First-principles data

compound; symmetry; system; method; theoretical minimum direct energy gap [eV]; experiment
Ta2NbVO10 (tantalum niobium vanadium oxide); Pm; under 3 GPa pressure; DFT-PBE; 1.549; -
selenium (Se); P3_121; strained +1.2% in shear between [0001] and [11-20]; DFT (r2SCAN); 0.702; unstrained Se (P3221): smallest direct gap = 1.95 eV (at an unstated temperature)
lonsdaleite silicon; -; +2.4% [0001] uniaxial strain; DFT (LDA); 1.204; unstrained Si (phase not stated): smallest direct gap = 3.4 eV (4.2 K, at Γ point)
Ge3Si3N8; P-6; under 15 GPa pressure; HSE06@PBE; 5.192; -
rutile magnesium fluoride; -; -1% isotropic strain within the (001) plane; GW (G₀W₀@PBE); 11.48; unstrained MgF2 (P42/mnm): optical gap = 11.8 eV (single crystal, approximate one-photon absorption edge)
wurtzite MgTe; P63mc; +1.5% biaxial strain in the (0001) plane, other dimensions held; HSE06@PBE; 2.948; unstrained MgTe (β, wurtzite, P63mc): band gap = 3.49 eV (direct)
Ga3PAs2; P3m1; 33% unlike-species pairs, P3m1 ordering; DFT-PBE; 0.495; -
Ge2SiN4; Cc; -; mBJ; 3.763; -
Sn2HfS6 (tin hafnium sulfide); P-3m1; -; HSE06@PBE; 2.596; -
RbAg3O2; P-3m1; on the lattice of CsAg3O2; HSE06@PBE; 2.485; -
yttrium tantalate (YTaO4); P2_1; -; DFT-PBE; 3.355; YTaO4 (C2/c): band gap = 5.0 eV (transmittance)
Hf3SnO8 (hafnium tin oxide); Fmm2; -; DFT-PBEsol; 3.759; -